MgAgZn<sub>2</sub> [Fm-3m] by PBEsol → lowest zone-center optical phonon frequency (negative if imaginary) 124.0 cm^-1
ZrGeTe4 [Cmc21], -3.6% uniaxial strain along [001], other dimensions held by r2SCAN+D3(BJ) → avg. NN distance r<sub>NN</sub> 2.717 angstrom, minimum first-shell coordination distance d<sub>min</sub> of Ge 2.656 angstrom, longest Ge–X distance (X = first-shell neighbor) 2.814 angstrom
Ga2InAlAs4 [P3m1] by MACE-MPA-0 (machine-learned potential) → atomic volume 25.1 Å^3/atom
MnZn<sub>3</sub> [P4/mmm] by LAK → net magnetic moment μ 0.00 μB/atom
niobium disulfide (NbS<sub>2</sub>), nanosheet, on the lattice of NbSe2 by PBEsol → work function Φ 6.23 eV
Pt<sub>3</sub>Cu [Pmmm], -1.2% uniaxial strain along [001] by MEAM (force field) → energy difference ΔE with respect to the unstrained lattice 0.992 meV/atom, longitudinal stress in uniaxial tension (+) or compression (−) -1.900 GPa
tetragonal yttrium niobate [I4<sub>1</sub>/a], at 5 GPa by PET-OMAD-S (machine-learned potential) → atomic volume 11.7 Å^3/atom; vs experiment: YNbO4 (C2/c) at ambient pressure: volume = 12.22 Å³/atom (diffraction)
ordered Hf<sub>0.5</sub>Ti<sub>0.5</sub>O<sub>2</sub> [P-4m2] by LAK (remark: doubtful: it includes the strain energy of another functional's geometry) → formation energy per atom -3.55 eV atom⁻¹; vs experiment: HfTiO4 (orthorhombic alpha-PbO2 type, disordered, Pbcn): formation enthalpy = -2034 kJ/mol (powder, 298 K, oxide-melt solution calorimetry with tabulated oxide enthalpies)